- HfZrGe2O8 in I-4: DFT-LDA enthalpy of formation -3.0 eV/atom
- (001)-oriented rutile tungsten dioxide surface, film thickness 6.7 Å: DFT (PBEsol) γ<sub>surf</sub> 1.9 J m-2
- (11-20)-oriented Al<sub>5</sub>AsSb<sub>4</sub> surface in No. 160, film thickness 4.3 Å: DFT (PBEsol) average nearest-neighbor distance ⟨d<sub>NN</sub>⟩ 2.560 Å, slab thickness between the outermost nuclei 2.846 Å, shortest nearest-neighbor distance 2.406 Å
- (100)-oriented Ta<sub>2</sub>W surface in No. 69, film thickness 4.8 Å: EAM (force field) γ<sub>surf</sub> 2.5 J m-2
- TiRuGe in P4/nmm: DFT (PBEsol) theoretical bandgap energy 0.0 eV
- 3R-tantalum carbosulfide, atomically thin sheet, layer count 2: PBE+D3(BJ) density of states within about 0.2 eV of the Fermi energy 0.261 states/eV per atom
- NbN in I41md, (110) surface, 4.1 Å film: DFT (PBE) average nearest-neighbor distance ⟨d<sub>NN</sub>⟩ 2.089 Å, slab thickness between the outermost nuclei 2.881 Å, shortest nearest-neighbor distance 2.056 Å
- HfZrSi2, (100) film, about 11 Å thick (on the ordered crystal's own axes), with Ti for the outermost Zr: DFT (PBEsol) density of states within about 0.2 eV of the Fermi energy 0.590 states/eV per atom
- (010)-oriented Al<sub>2</sub>AsGaSb<sub>2</sub> surface in No. 44, film thickness 19.1 Å: DFT (PBEsol) γ<sub>surf</sub> 0.7 J m-2
- Hg<sub>2</sub>S<sub>2</sub>Se<sub>2</sub>TeZn<sub>3</sub> in No. 6: DFT (PBE) enthalpy of formation -0.4 eV/atom
- K2BrCl in P4/mmm: DFT-LDA (remark: doubtful: it includes the strain energy of another functional's geometry) excess enthalpy over a mechanical mixture of Fm-3m KCl and Fm-3m KBr 10.81 meV per atom
- BiBr<sub>4</sub>Li in No. 12, atomically thin sheet, 1L nanosheet: PBEsol+D3(BJ) ionization energy 7.0 eV
- (100)-oriented Cd<sub>2</sub>SeTe surface in No. 129, film thickness 4.2 Å: r2SCAN meta-GGA γ<sub>surf</sub> 0.3 J m-2
- K3NaBa2Sn2O8 in P1: DFT (PBEsol) calculated density 4.768 g cm⁻³, average nearest-neighbor distance ⟨d<sub>NN</sub>⟩ 2.274 Å, a 6.356 Å, b 6.890 Å, c-axis length 7.366 Å, mean K–neighbor distance (5 nearest neighbors) 2.676 Å
- cadmium(II) chloride (CdCl<sub>2</sub>) in No. 166, atomically thin sheet, 1L nanosheet: HSE06@PBE theoretical minimum direct band gap 5.327 eV; vs experiment: bulk CdCl2 (R-3m): band gap = 6.4 eV (single crystal, near-normal-incidence reflectance)
- (100)-oriented MnP-type nickel germanide surface, film thickness 5.3 Å: DFT (PBEsol) E<sub>vac</sub> − E<sub>F</sub> 4.5 eV
- SnZnSi2O6 in C2/c, (001) surface, 10.2 Å film: PET-OMAD-S (machine-learned potential) γ<sub>surf</sub> 0.6 J m-2
- N<sub>4</sub>Ta<sub>3</sub>W in No. 187, neutral Ta-on-W antisite (Ta<sub>W</sub>), 32-atom supercell, elemental reference states: PET-MAD-S 1.6 (machine-learned potential) E<sub>form</sub> -2.7 eV
- tellurium dioxide (TeO<sub>2</sub>) in No. 96, neutral Te vacancy (V<sub>Te</sub>), cell size N<sub>atoms</sub> = 24: DFT (PBE) theoretical max. energy gap near E<sub>F</sub> 1.270 eV, theoretical gap between the highest occupied and lowest unoccupied levels 1.270 eV; vs experiment: undoped TeO2 (P41212): optical gap = 3.5 eV
- MoNbSSe<sub>3</sub> in No. 156, As dopant on a S site (As<sub>S</sub>) (next to 3 Nb), site fraction 1/6: r2SCAN+D3(BJ) energy of substitution 2.2 eV
- O<sub>2</sub>PbSn in No. 99, atomically thin sheet, layer count 3: DFT-LDA theoretical bandgap energy 0.2 eV
- Sn3Ge3C2 in R3m: r2SCAN meta-GGA density of states within about 0.4 eV of the Fermi energy 0.423 states/eV per atom
- galena (lead sulphide) in No. 225: DFT-LDA B<sub>0</sub> 66 GPa; vs experiment: bulk modulus = 62 GPa (cubic, 293 K, polycrystal average from single-crystal data)
- (11-20)-oriented Al<sub>2</sub>GaN<sub>3</sub> surface in No. 156, film thickness 9.4 Å: PBE+D3 (remark: doubtful: it includes the strain energy of another functional's geometry) γ<sub>surf</sub> 2.4 J m-2